Computed values

| Compound | Space group | Case | Method | Cell volume per atom [A^3/atom] | measured |
|---|---|---|---|---|---|
| NiSiTa | F4̄3m, cubic | -1% (001) biaxial strain | TM | 14.6 | - |
| S₃Sb₆Se₂Te₄ | Cm, monoclinic | pressurized to 4.5 GPa | optB88-vdW | 27.6 | - |
| Al2B | R-3m | - | OFR2 | 12.6 | - |
| In4GaN5 | I-4 | - | DFT-r2SCAN | 14.7 | - |
| FH₂K₃ | Immm, orthorhombic | pressurized to 4.5 GPa | r2SCAN+D3(BJ) | 17.5 | - |
| Cu₄GeHg₂S₈Si | Pm, monoclinic | under uniaxial strain of +0.5% in the [100] direction | DFT-PBEsol | 19.1 | - |
| CdO₁₀Ti₄Zn | Amm2, orthorhombic | - | SG4 | 13.9 | - |
| F₈MgO₂TaV | Cm, monoclinic | - | PET-OMat-S+D3(BJ) (machine-learned potential) | 15.1 | - |
| MgHg4Se4Te | I-4m2 | +2.4% biaxial strain in the (001) plane | HISS+SOC | 29.4 | - |
| AsCa₂MgSb | Cmc2₁, orthorhombic | - | PET-OMAD-S (machine-learned potential) | 26.3 | - |
| Ba10MgCd | I4/mmm | - | DFT-PBEsol | 51.3 | - |
| In3Ga2As2P3 | R3m | - | DFT-PBEsol | 24.3 | - |
| As₄GeHg₂Sn | I4̄2m, tetragonal | - | HSEsol | 26.1 | - |
| YP5 | P21/m | +0.8% uniaxial strain along [010] | MACE-MPA-0 (machine-learned potential) | 20.8 | - |
| AlAs₂In₂Sb | Cm, monoclinic | - | PET-OMat-S (machine-learned potential) | 29.5 | - |
| Br₅Ca₂IK₂ | P1, triclinic | - | DFT-HSE06 | 38.5 | - |
| CCuS₂V₂ | P3m1, trigonal | - | DFT-r2SCAN | 12.7 | - |
| As₆In₇Sb | R3m, rhombohedral | - | DFT-r2SCAN | 29.4 | - |
| C₂Ta₂Zr | Immm, orthorhombic | - | HSEsol | 13.6 | - |
| CdMgSTe | Pmm2, orthorhombic | -1.5% (001) biaxial strain | PET-MAD-S 1.6+D3(BJ) (machine-learned potential) | 28.1 | - |
| L11 AuCu | - | - | DFT-HSE06 | 15.1 | AuCu (P4/mmm): volume 14.39 Å³/atom (diffraction) |
| Cd₄Se₂SnTe₃ | R3m, rhombohedral | - | PET-MAD-S 1.6 (machine-learned potential) | 26.7 | - |
| TaNb4Mo | Cmmm | -2% uniaxial strain along [100] | DFT-HSE06 | 17.3 | - |
| Si₃Sn | P4̄m2, tetragonal | under uniaxial strain of -1.5% in the [100] direction | DFT-r2SCAN | 23.2 | - |
| Cr₄Pd | Fmmm, orthorhombic | - | DFT-PBEsol | 11.9 | - |
| AsIn₄N₂P | I4̄, tetragonal | - | PET-OMat-S (machine-learned potential) | 21.2 | - |
| LaVO4 | P4/nbm | at 1.5 GPa | DFT-PBEsol | 12.9 | LaVO4 (P21/c) at ambient pressure: volume 13.90 Å³/atom (293 K, diffraction) |
| MgZnTe2 | Pmc21 | -1.2% biaxial strain in the (100) plane | OFR2 | 29.9 | - |
| Br₄Cl₂GeRb₂ | C2/m, monoclinic | - | DFT-r2SCAN | 31.1 | - |
| CoMoP | P6̄2m, hexagonal | - | DFT-r2SCAN | 12.0 | - |
| MgAg2SnTe4 | I-42m | - | DFT-r2SCAN | 33.7 | - |
| BiCaNa | F4̄3m, cubic | - | DFT (LDA) | 32.6 | - |